* SrAl2TiO6 (P4/mmm, #123): MACE-MPA-0 (machine-learned potential) V/N 10.1 A^3/atom
* ordered In0.5Ga0.25Al0.25N (Pm, #6), +1% uniaxial strain along [010]: PET-OMat-S (machine-learned potential) V/N 13.6 A^3/atom
* TiSnS4 (Pc, #7), +1.2% biaxial strain in the (001) plane: PBEsol V/N 19.3 A^3/atom
* ordered Ge0.5Si0.5ZrO4 (Cmmm, #65), Cmm2 order with 80% unlike pairs: r2SCAN V/N 10.7 A^3/atom
* Mo2CoS4 (C2/m, #12), +1% biaxial strain in the (001) plane: MACE-MPA-0 (machine-learned potential) V/N 15.5 A^3/atom [expt.: unstrained Mo2CoS4 (C2/m): volume = 15.82 Å³/atom (diffraction)]
* hexagonal lanthanum sesquioxide (P-3m1, #164): PBEsol V/N 16.0 A^3/atom [expt.: La2O3 (Ia-3): volume = 18.62 Å³/atom (diffraction)]
* TiO2 (titanium(IV) oxide) (P4_2/nmc, #137): PBE+U V/N 10.2 A^3/atom [expt.: TiO2 (P42/mnm): volume = 10.39 Å³/atom (diffraction)]
* SrPd2As2 (P4/mmm, #123): PBE V/N 20.7 A^3/atom
* CsPbCl2Br (P4/mmm, #123), -1.2% biaxial strain in the (100) plane: PBEsol+D3(BJ) V/N 35.2 A^3/atom
* WMoSe4 (P-6m2), +1% biaxial strain in the (0001) plane: GFN1-xTB (tight binding) (remark: doubtful: it relaxed to a cell whose proportions differ from the given one's by over 8%) V/N 19.7 A^3/atom
* ordered Mg0.25Zn0.75S0.5Se0.5 (P3m1, #156), at 2 GPa: PET-OMat-S (machine-learned potential) V/N 21.9 A^3/atom
* ordered W0.5Mo0.5O3 (Amm2, #38), -2% biaxial strain in the (001) plane: CHGNet 0.3.0 (machine-learned potential) V/N 14.3 A^3/atom
* PtPdGeSi (P2_1/m, #11), -1% biaxial strain in the (100) plane: PBEsol V/N 15.3 A^3/atom
* V2SeS (Pmmn), -0.8% biaxial strain in the (010) plane: PBEsol V/N 13.9 A^3/atom
* WTi2VO8 (Cmm2, #35): r2SCAN V/N 10.7 A^3/atom
* Ga2AlAsSb2 (Imm2, #44), -1% biaxial strain in the (001) plane: MS2 V/N 26.3 A^3/atom
* K2PbHfO4 (P-3m1): MACE-MPA-0 (machine-learned potential) V/N 18.7 A^3/atom
* ordered Sn0.25Ge0.25Si0.5O2 (Pm, #6), at 5 GPa: rigid-ion Morse (force field) V/N 9.3 A^3/atom
* PbGeSe4 (Cmmm, #65): SevenNet-0 (machine-learned potential) V/N 28.8 A^3/atom
* CuBr (copper monobromide) (P6_3/mmc, #194): SevenNet-0 (machine-learned potential) V/N 23.3 A^3/atom [expt.: CuBr (F-43m): volume = 23.09 Å³/atom (diffraction)]
* ZrGeO4 (zirconium orthogermanate) (Pmn2_1, #31), -1.5% biaxial strain in the (100) plane: r2SCAN V/N 10.9 A^3/atom [expt.: unstrained ZrGeO4 (I41/a): volume = 10.41 Å³/atom (diffraction)]
* 10H-carborundum (P3m1, #156), +3.6% biaxial strain in the (0001) plane: SevenNet-l3i5 (machine-learned potential) V/N 11.1 A^3/atom [expt.: unstrained SiC (P3m1): volume = 10.34 Å³/atom (diffraction)]
* Hg2ZnS2Se (P3m1, #156): r2SCAN+rVV10 V/N 24.4 A^3/atom
* MnCl2 (C2/m), +2.4% biaxial strain in the (001) plane: LDA V/N 20.9 A^3/atom
* ordered TlCl0.5I0.5 (Amm2, #38): MACE-MPA-0 (machine-learned potential) V/N 39.1 A^3/atom
* LaFeSi (P4/nmm, #129): SevenNet-0 (machine-learned potential) V/N 20.1 A^3/atom
* B1 lithium bromide, at 1.5 GPa: rSCAN V/N 19.7 A^3/atom [expt.: LiBr (Fm-3m) at ambient pressure: volume = 20.81 Å³/atom (diffraction)]
* orthorhombic zirconium ruthenium phosphide, +0.5% uniaxial strain along [001]: PET-MAD-S 1.6 (machine-learned potential) V/N 15.3 A^3/atom
* GaAl2P2N (P3m1, #156): PBE V/N 17.3 A^3/atom
* Ti3CN2 (C2/m, #12), -3% biaxial strain in the (001) plane: PET-OMat-S (machine-learned potential) V/N 9.4 A^3/atom
* W3SnS6Se2 (Pm), +3% biaxial strain in the (001) plane: PBE+D3(BJ) V/N 20.3 A^3/atom
* TaNbO5 (Pmm2, #25), -1% biaxial strain in the (001) plane: SevenNet-l3i5+D3(BJ) (machine-learned potential) V/N 12.5 A^3/atom